DFT results

[DFT (PBE)] HfO2 (hafnium dioxide), (100) film, around 7 Å in thickness: theoretical band gap = 3.69 eV
[DFT (PBE)] CsCl-type ZrRu, (110) surface plane, d_slab = 13.7 Å: theoretical band gap = 0.00 eV
[PBE0@PBE] HfZrSe4 (C2/m), sheet, 1 layer: theoretical band gap = 1.83 eV
[DFT (PBE)] Ga2LuInO6 (No. 146): theoretical band gap = 2.31 eV
[DFT (PBEsol)] InGaS3 (No. 161), (11-20) surface plane, d_slab = 9.5 Å: theoretical band gap = 1.09 eV; vs experimental value: bulk InGaS3 (P61): band gap 2.73 eV (imaging spectroscopic ellipsometry)
[r2SCAN+D3(BJ)] KSbO3 (potassium metaantimonate) (No. 148), (10-11) surface plane, d_slab = 4.5 Å: theoretical band gap = 3.18 eV
[rev-vdW-DF2] 1T-germanium diiodide, sheet, 1 monolayer: theoretical band gap = 2.16 eV; vs experimental value: bulk GeI2 (P-3m1): band gap 2.59 eV (optical measurement)
[vdW-DF-cx] CaF2 (calcium fluoride) (No. 26): theoretical band gap = 6.44 eV; vs experimental value: CaF2 (fluorite, Fm-3m): band gap 12.0 eV
[HSE06@PBE] CaSO4 (calcium sulphate) (No. 216), (110) surface plane, d_slab = 9.0 Å: theoretical band gap = 5.79 eV
[DFT (PBEsol)] cubic Sr2NiWO6 (Fm-3m): theoretical band gap = 0.87 eV; vs experimental value: Sr2NiWO6 (I4/m): band gap 3.17 eV (powder, diffuse reflectance)
[HSE06@PBE] ordered In0.5Ga0.5N (No. 26), (010) surface plane, d_slab = 5.9 Å: theoretical band gap = 1.73 eV; vs experimental value: In0.5Ga0.5N (alloy, wurtzite, P63mc): band gap 1.75 eV (film, 295 K, optical absorption)
[HSE06@PBE] wurtzite silicon carbide, (10-10) surface plane, film thickness: 10.7 Å, termination: H: theoretical band gap = 3.73 eV; vs experimental value: bulk SiC (2H, P63mc): band gap 3.2 eV
[DFT (PBEsol)] Al2MnCu (No. 123), (110) surface plane, d_slab = 7.9 Å: theoretical band gap = 0.00 eV
[PBE+D3(BJ)] rock-salt RbF (Fm-3m): theoretical band gap = 5.57 eV; vs experimental value: band gap 10.4 eV
[DFT (PBE)] ordered ZnS0.5Se0.5 (No. 186), (10-10) surface plane, d_slab = 6.8 Å: theoretical band gap = 1.73 eV
[HSE06@PBE] cubic K2SiF6 (Fm-3m), (110) surface, 8.6 Å film: theoretical band gap = 8.88 eV; vs experimental value: bulk K2SiF6 (Fm-3m): optical gap 9.6 eV (powder, 7.3 K, exciton peak in synchrotron VUV luminescence excitation spectrum)
[DFT (PBE)] diamond-cubic Ge (Fd-3m), (110) surface, 18.3 Å film, hydrogen-capped: theoretical band gap = 0.29 eV
[PBE0@PBE] In2AlP2As (No. 8), (010) surface plane, d_slab = 6.2 Å: theoretical band gap = 1.95 eV
[hybrid DFT (HSE06)] ScAl2InO6 (No. 146): theoretical band gap = 5.48 eV
[DFT (PBEsol)] NbAs2 (niobium diarsenide) (No. 12): theoretical band gap = 0.00 eV; vs experimental value: band gap 0 eV (a metal, no gap)
[DFT (PBE)] AlB2P2As (P3m1), (11-20) surface, 3.5 Å film: theoretical band gap = 1.52 eV
[HSE06@PBE] Ge2Sb2Se5 (No. 164), sheet, 2 layers thick: theoretical band gap = 0.55 eV
[DFT (PBE)] wurtzite cadmium(II) sulfide (No. 186), (10-10) surface plane, d_slab = 3.6 Å: theoretical band gap = 1.96 eV; vs experimental value: bulk CdS (P63mc): band gap 2.4 eV (bulk)
[HSE06@PBE] zinc-blende aluminum arsenide, (110) surface plane, d_slab = 18.1 Å: theoretical band gap = 1.56 eV; vs experimental value: bulk AlAs (F-43m): band gap 2.2 eV (298 K)